Crystal, Space group, Case, Theory, Remark, Result, observed
Ag3AuZn, C2/c, -, HSE06, -, volume 17.1 Å³/atom, -
Pd4Ag2Hg, Immm, -, r2SCAN+SOC, -, density of states within about 0.2 eV of the Fermi level 0.580 states/eV per atom, -
Sr2Au6In, Fm-3m, -, PBEsol, -, volume 23.3 Å³/atom, -
CCl3F3Pb, C2/m, -, HSE06+D3, -, volume 25.6 Å³/atom, -
RbSeO2F, P2_1/m, -, SevenNet-0 (machine-learned potential), -, volume 22.4 Å³/atom, -
ordered Al0.5Ga0.5N, P3m1, "12% unlike-species pairs, P3m1 ordering", r2SCAN0, doubtful: it includes the strain energy of another functional's geometry, energy relative to the P3m1 order with 25% unlike pairs -0.493 meV/atom, -
ZrSeS4, P2/m, -, r2SCAN+D3(BJ), -, mean distance from the Se site to its 6 nearest neighbours 2.509 Å, -
NbMoB2, Amm2, -, PBEsol, -, transverse speed of sound in a polycrystal 5.000 km/s; elastic Debye temperature 748.5 K, -
In2PSb, P-4m2, at 4.5 GPa, PBEsol, -, volume 22.2 Å³/atom, -
Cu4Al, P213, "+3% biaxial strain in the (001) plane, other dimensions held", PBEsol, -, reflectance at 589 nm 68.74 %; refractive index at 589 nm 2.385; extinction coefficient at 589 nm 4.366; refractive index at 193 nm 1.104; extinction coefficient at 193 nm 1.765, -
Rh2Ni3, Immm, -, LDA, -, density of states within about 0.2 eV of the Fermi level 1.962 states/eV per atom; largest spin moment on one atom 0.008 μB, -
C4H7BrINTe2, Cc, "uniaxial ε_[001] = +2%, ε⊥ = 0", HSE06, "doubtful: a control may not isolate what it is meant to, or may not be quite as described", calculated smallest direct gap 2.808 eV; hole mass (harmonic mean over directions) 2.406 m_e, -
PdCu5Sn2, Pmm2, -, SevenNet-l3i5 (machine-learned potential), -, bulk modulus 114 GPa, -
PbZn4S3Se2, Imm2, -, PBEsol, -, volume 22.9 Å³/atom, -
Rb3K2CuAsP, R-3m, R-3m order with 100% unlike pairs, PBEsol, -, shear modulus (Hill average) 9.03 GPa; Young's modulus (Hill average) 23.41 GPa; highest zone-centre vibration of the computed cell 347.2 cm⁻¹; energy relative to the R3m order 0.027 meV/atom; Poisson's ratio (Hill average) 0.296; longitudinal speed of sound in a polycrystal 3.037 km/s, -
MgLa3N, Pmmm, "-3% biaxial strain in the (010) plane, other dimensions held", HSE12s, -, "density of states within about 0.2 eV of the Fermi level 0.872 states/eV per atom; energy relative to the unstrained cell 14.89 meV/atom; mean in-plane stress, positive in tension -2.916 GPa", -
TaRu4Al3, P4/mmm, -, LAK, -, density of states within about 0.2 eV of the Fermi level 0.471 states/eV per atom, -
Ag2GeS2Te, Imm2, shear strain of +1.5% between the [001] and [100] directions, PET-MAD-S 1.6 (machine-learned potential), -, energy relative to the unstrained cell 0.367 meV/atom; shear stress 0.278 GPa, -
La2VNiO6, R-3, -0.5% isotropic strain within the (0001) plane, r2SCAN, not the ground state, volume 11.7 Å³/atom, -
GePb8C3, P3m1, "+1% biaxial strain parallel to (0001), zero out-of-plane strain", LAK, -, density of states within about 0.4 eV of the Fermi level 0.389 states/eV per atom, -
brookite (TiO2), -, -, GFN1-xTB (tight binding), -, volume 9.6 Å³/atom, volume = 10.72 Å³/atom (diffraction)
C14H24Sn2, C2/m, -, r2SCAN+D3(BJ), doubtful: two programs disagree under rVV10, electron effective mass 2.34 m_e, -
Ti2AsPSe8, C2/m, -2.4% isotropic strain within the (001) plane, mBEEF, -, density of states within about 0.4 eV of the Fermi level 0.318 states/eV per atom, -
Ir7Cd, Fm-3m, -, SevenNet-0 (machine-learned potential), -, lowest optical phonon at the zone centre (negative if imaginary) 47.27 cm⁻¹, -